{"formula": "Be2SSe", "sg": "#115", "case": "at 4 GPa", "xc": "r2SCAN", "V/N [Å³ per atom]": 15}
{"formula": "GaHg2AgSe4", "sg": "#121", "xc": "SevenNet-l3i5 (machine-learned potential)", "V/N [Å³ per atom]": 28}
{"formula": "ZnLa4Mg", "sg": "#123", "xc": "r2SCAN+D4", "V/N [Å³ per atom]": 31}
{"formula": "V4MoZr", "sg": "#216", "xc": "r2SCAN", "V/N [Å³ per atom]": 15}
{"formula": "MgBa2SeO6", "sg": "#225", "xc": "r2SCAN", "V/N [Å³ per atom]": 13}
{"formula": "CV2", "sg": "#164", "case": "+2.4% uniaxial strain along [11-20]", "xc": "MS-B86bl", "V/N [Å³ per atom]": 11, "experimental value": "unstrained CV2 (Pbcn): volume = 10.99 Å³/atom (diffraction)"}
{"formula": "Sn2Ge4SiC", "sg": "#42", "case": "+2.4% uniaxial strain along [001]", "xc": "HSE06", "V/N [Å³ per atom]": 22}
{"formula": "SrBaO4", "sg": "#65", "xc": "MACE-MPA-0 (machine-learned potential)", "V/N [Å³ per atom]": 16}
{"formula": "cadmium germanium nitride", "sg": "#160", "xc": "vdW-DF2", "V/N [Å³ per atom]": 15}
{"formula": "GaPt2Ti3", "sg": "#123", "xc": "r2SCAN", "V/N [Å³ per atom]": 15}
{"formula": "PtW5", "sg": "#65", "xc": "EAM (force field)", "remark": "doubtful: it relaxed to a cell whose proportions differ from the given one's by over 8%", "V/N [Å³ per atom]": 16}
{"formula": "Al2IrRu2Ti", "sg": "#65", "xc": "PET-OMAD-S (machine-learned potential)", "V/N [Å³ per atom]": 14}
{"formula": "Zn2Sr3Ba", "sg": "#99", "case": "+1% uniaxial strain along [001]", "xc": "r2SCAN", "V/N [Å³ per atom]": 39}
{"formula": "GaCu2La", "sg": "#166", "xc": "AM05", "V/N [Å³ per atom]": 19}
{"formula": "Al2GaP2N", "sg": "#44", "xc": "PET-OMAD-S (machine-learned potential)", "V/N [Å³ per atom]": 17}
{"formula": "Ni2AgZn", "sg": "Fm-3m", "case": "at 16 GPa", "xc": "HISS", "V/N [Å³ per atom]": 12}